First-principles data

[r²SCAN0] Ga6AlN7 (Cm), neutral Ga vacancy (site 3 of 6), 28-atom cell (remark: doubtful: the moment doesn't fit the electron count, so bands are partly filled on this k-mesh): theoretical largest gap near EF = 0.984 eV, theoretical electronic gap between occupied and empty levels = 0.000 eV, total magnetic moment per cell = 2 μ_B, largest local spin magnetic moment μ_spin = 0.612 μ_B
[HSE] SnCdPb₂Te₄ (R3m, rhombohedral): theoretical largest gap near EF = 0.558 eV, theoretical electronic gap between occupied and empty levels = 0.558 eV
[SCAN] Ge3Si4 (I-4m2): theoretical largest gap near EF = 0.673 eV, theoretical electronic gap between occupied and empty levels = 0.673 eV
[r²SCAN+D3(BJ)] TiGeO₄ (I4₁md, tetragonal), neutral Ti-site vacancy, 48-atom cell (remark: doubtful: the moment doesn't fit the electron count, so bands are partly filled on this k-mesh): theoretical largest gap near EF = 1.497 eV, theoretical electronic gap between occupied and empty levels = 0.000 eV
[B1WC] Zn2SSe (Pm), neutral S vacancy (site 4 of 4), 32-atom cell: theoretical largest gap near EF = 2.381 eV, theoretical electronic gap between occupied and empty levels = 2.381 eV
[GW (G0W0@r²SCAN)] ZnIn2S2Se2 (P1), As substituting for S (site 2 of 2), 1 in 10: theoretical largest gap near EF = 1.339 eV, theoretical electronic gap between occupied and empty levels = 1.339 eV
[r²SCAN] MnZn2WO6 (R3), Ag substituting for Mn, 1 in 4 (remark: not the ground state): theoretical largest gap near EF = 1.495 eV, theoretical electronic gap between occupied and empty levels = 0.000 eV
[r²SCAN+rVV10] HfCuKS₃ (Cmcm, orthorhombic), neutral Cu-on-Hf antisite defect, 36-atom cell (remark: doubtful: the moment doesn't fit the electron count, so bands are partly filled on this k-mesh): theoretical largest gap near EF = 0.699 eV, theoretical electronic gap between occupied and empty levels = 0.000 eV; vs observed: undoped HfCuKS3 (Cmcm): band gap 1.7 eV (powder, diffuse reflectance)
[DD-RSH-CAM] α-tungsten trioxide (P4/nmm, tetragonal), Ir incorporated on the W sublattice, 1 in 8 (remark: doubtful: the moment doesn't fit the electron count, so bands are partly filled on this k-mesh): theoretical largest gap near EF = 0.632 eV, theoretical electronic gap between occupied and empty levels = 0.000 eV, total magnetic moment per cell = 1.5 μ_B, largest local spin magnetic moment μ_spin = 0.849 μ_B; vs observed: undoped WO3 (phase not stated): band gap 2.8 eV (orthorhombic)
[DD-RSH-CAM] Ge₃Si (R3m, rhombohedral): theoretical largest gap near EF = 0.879 eV, theoretical electronic gap between occupied and empty levels = 0.879 eV
[HSE] InMgSiN₃ (Cc, monoclinic), Ge incorporated on the Si sublattice, 1 in 8: theoretical largest gap near EF = 3.226 eV, theoretical electronic gap between occupied and empty levels = 3.226 eV
[HSE] wurtzite-stannite Cu₂MgSiSe₄, Pd incorporated on the Cu sublattice, 1 in 8 (remark: doubtful): theoretical largest gap near EF = 1.175 eV